compound  space group  system  observed  method  computed E_g [eV]
In₂O₂ClBr  Pmm2  on the lattice of Tl2O2ClBr  -  DD-PBE0  4.1
Pt₄MoV  Pmmm  -  -  DFT (PBEsol)  0.0
C20Cl14N4  P-1  at 3 GPa  -  HSE06+D3  2.0
Te₂SeSO₈  Cm  -0.8% uniaxial strain along [100]  -  DD-r2SCANH  5.0
Cs₂Te₃  Cmc2₁  +2% uniaxial strain along [100]  -  HSE06@PBE  1.1
ScY₅Sb₆  C2/m  +1.5% biaxial strain in the (001) plane, other dimensions held  -  DFT (PBEsol)  0.0
Bi₂Ti₃ScP₂  P3m1  -  -  HSE06 hybrid DFT  0.0
Pd8Al  C2/m  on the lattice of Au8Al  -  PBEsol+DMFT  0.0
Sr2Pt3LiSb4  P-4m2  -  -  r2SCAN+SOC  0.0
Zr3Bi2Sb  Cmcm  -  -  WC  0.0
CoTaSc  P4/nbm  on the lattice of TaNbCo  -  HSE06 hybrid DFT  0.0
Al4N2AsSb  Pmm2  +2% biaxial strain in the (100) plane, other dimensions held  -  HSE06 hybrid DFT  0.0
corundum-type In₂O₃  R-3c  +6.75% shear strain between [1-100] and [11-20]  unstrained In2O3 (corundum type, R-3c): band gap 3.0 eV (approximate)  WC  1.1
Ti5WZn2  I4/mmm  -  -  r2SCAN meta-GGA  0.0
NiCo4Ge2  R-3m  +0.75% biaxial strain in the (0001) plane  -  DFT (PBEsol)  0.0
V₃Zr  P4/nmm  -  -  MS1  0.0
AuTa₄C₂As  P-6m2  -1.6% biaxial strain in the (0001) plane  -  optB86b-vdW  0.0
Al₃Ti₂W  Amm2  +1.2% uniaxial strain along [001]  -  SCAN+rVV10  0.0
RuCuAl4  P4/mmm  -  -  MS2  0.0
Co2AlSn  P4/mmm  P4/mmm order with 67% unlike pairs  -  r2SCAN meta-GGA  0.0
NiCu₅Co₄  P2/m  -  -  r2SCAN meta-GGA  0.0
HfTiC  R3m  -  -  r2SCAN meta-GGA  0.0
Y2AlBN4  P-6m2  -  -  LAK  0.0
ZrSi₂  Cmcm  at 5 GPa  ZrSi2 (Cmcm) at ambient pressure: band gap 0 eV (metallic, no gap)  r2SCAN meta-GGA  0.0
rutile SnO2  P42/mnm  -0.75% biaxial strain in the (100) plane  unstrained SnO2 (rutile, P42/mnm): band gap 3.8 eV (powder, UV-vis-NIR diffuse reflectance)  HSE06 hybrid DFT  3.0
Zn₃Hg₂MgTe₆  Pmm2  at 1 GPa  -  DSH+SOC  1.5
C8H6N2O2Se4  P-1  -  -  DFT (PBEsol)  0.6
hexagonal close-packed Ar  -  -  Ar (solid): band gap 14.2 eV (ionization to conduction band bottom)  HSE06+D3  10.2
Ti6MoAl5  Cmmm  -  -  DFT (PBEsol)  0.0
Ni₂WSi₃  Pmc2₁  +0.75% biaxial strain in the (100) plane  -  DFT (PBEsol)  0.0
Ga₄Se₃S  P3m1  -  -  HSE06@PBE  1.8
MnCs₂F₂I₄  I4/mmm  -  -  BEEF-vdW  0.0